Crystal  Space group  Case  Method  Remark  Result  observed
β-CoAl  -  at 20 gigapascals  PBE  -  unit-cell parameter a 2.765 Å; crystal density 6.746 g/cm3; mean nearest-neighbour (NN) spacing 2.395 Å; minimum distance from Co to its nearest neighbors 2.395 Å; first-shell Co bond distance (max.) 2.395 Å; ΔV/V -8.760 %  CoAl (Pm-3m) at ambient pressure: a = 2.86 Å; CoAl (cubic, Pm-3m) at ambient pressure: density = 6.04 g/cm³ (theoretical density)
CdCl2  R-3m  +2% uniaxial strain along [11-20]  PET-OMat-S+D3(BJ) (machine-learned potential)  -  E_strained − E_unstrained 1.296 meV atom⁻¹; stress along the uniaxial loading direction (positive for tension) 0.804 GPa  -
tetragonal InAlSb2  P-4m2  -  LDA  -  lowest zone-center optical phonon frequency (negative if imaginary) 48.96 cm⁻¹  -
MoReS4  -  sheet, -1.5% biaxial strain in its plane  LDA (VWN)  -  computed electronic band gap 0.00 eV  -
trigonal InGaSeTe  P-3m1  -  PBE+D3(BJ)  -  computed electronic band gap 0.00 eV  -
trigonal InGaNAs  P3m1  -1% (0001) biaxial strain  PET-MAD-S 1.6+D3(BJ) (machine-learned potential)  -  average volume per atom 18.4 Å³/atom  -
chalcopyrite ZnSiAs2  -  ε_biax = -3% in the (100) plane, all other strains zero  PBEsol  -  directionally averaged hole effective mass (harmonic mean) 0.167 m_e; E_strained − E_unstrained 24.52 meV atom⁻¹  -
hexagonal La2O3  P-3m1  +4.5% shear strain between [1-100] and [11-20]  PBE0@PBE  -  computed smallest valence-to-conduction band gap at the same k-point 6.584 eV  La2O3 (C-form, Ia-3): optical gap = 5.6 eV (film, onset of strong absorption, UV absorption edge)
cubic AgI  Fm-3m  -0.8% (001) biaxial strain  GFN1-xTB (tight binding)  -  E_strained − E_unstrained 1.270 meV atom⁻¹; mean in-plane normal stress in the tension-positive convention -0.917 GPa  -
orthorhombic MgSiAs2O8  Amm2  -  PBEsol  -  computed smallest valence-to-conduction band gap at the same k-point 2.159 eV  -
BC2N  Pmm2  +1.5% uniaxial strain along [010]  LDA  -  computed smallest valence-to-conduction band gap at the same k-point 1.724 eV  -
monoclinic La2TaPO8  Cm  -  MACE-MPA-0 (machine-learned potential)  -  ΔE_f -3.04 eV per atom  -
Ba2TiSnO6  P4mm  +2% biaxial strain in the (001) plane, other dimensions held  rigid-ion Morse (force field)  doubtful  E_strained − E_unstrained 11.37 meV atom⁻¹; mean in-plane normal stress in the tension-positive convention 6.429 GPa  -
PdCo2Si6  P-3m1  -  LDA  -  density of electronic states g(E) within roughly 0.2 eV on either side of the Fermi level 0.250 states/eV per atom  -
beta-cristobalite-type GeO2  I-42d  -  PBEsol  without LO-TO splitting  highest phonon wavenumber at q = 0 (without LO–TO splitting) 895 cm⁻¹  GeO2 (rutile-type, P42/mnm): highest zone-centre phonon = 873 cm⁻¹ (300 K, micro-Raman spectroscopy)
hexagonal Mo2Ni3P  P6_3/mmc  -  PBE  -  ΔE_f -0.31 eV per atom  -